First-principles data

Within r²SCAN, monoclinic Mg₃Co₂O₆ in C2/m is found to have an atomic volume of 9.1 Å^3/atom.

Within vdW-DF-cx, matlockite-type PbIF is found to have an atomic volume of 25.9 Å^3/atom. When PbIF (P4/nmm) is measured, the volume is 26.33 Å³/atom (293 K, diffraction).

Within r2SCAN+rVV10, Cs2CdO2 in I4/mmm is found to have an atomic volume of 27.4 Å^3/atom.

Within r²SCAN, orthorhombic La₄Rh₈P₉ in Cmcm is found to have an atomic volume of 17.1 Å^3/atom. Experimentally, it has a volume of 16.94 Å³/atom (293 K, diffraction).

Within GGA-PBEsol, monoclinic WAs₂ in C2/m is found to have an atomic volume of 16.7 Å^3/atom.

Within r2SCAN+rVV10, monoclinic CsBO₂ in C2 is found to have an atomic volume of 19.5 Å^3/atom. In the lab, CsBO2 (R-3c) shows a volume of 18.71 Å³/atom (diffraction).

γ-GeSe in P63mc was studied in r2SCAN+D4, where its atomic volume equals 23.9 Å^3/atom. Measurements on GeSe (Pnma) find a volume of 22.57 Å³/atom (diffraction).

Within HSE06+D3, rhombohedral MgCl₂ in R3̄m is found to have an atomic volume of 21.5 Å^3/atom. In experiments on it, the volume is 21.88 Å³/atom (diffraction).

Within r²SCAN, trigonal Ti₃As₄Se₂S₄ in P3̄m1 is found to have an atomic volume of 23.3 Å^3/atom.

Within r²SCAN, tetragonal K₂Be₃S₄ in P4̄m2 is found to have an atomic volume of 18.2 Å^3/atom.

Within r2SCAN+rVV10, orthorhombic CsPt₂AuS₄ in Cmmm is found to have an atomic volume of 27.7 Å^3/atom.

tetragonal ThCo₂GaGe in I4mm was studied in r²SCAN, where its atomic volume equals 17.0 Å^3/atom.

LiMn2O4 in P2/m was studied in r2SCAN+U, where its atomic volume equals 9.5 Å^3/atom. In experiments on LiMn2O4 (Fd-3m), the volume is 9.98 Å³/atom (diffraction).

Within r²SCAN, InSb2O4Cl in P4/mmm is found to have an atomic volume of 15.2 Å^3/atom.

Within r²SCAN, monoclinic BaCu₂S₂ in C2/m is found to have an atomic volume of 20.4 Å^3/atom. When BaCu2S2 (Pnma) is measured, the volume is 19.51 Å³/atom (diffraction).

Within GGA-PBE, marcasite-type RuSb2 in Pnnm is found to have an atomic volume of 21.9 Å^3/atom. Experiment gives it a volume of 21.05 Å³/atom (diffraction).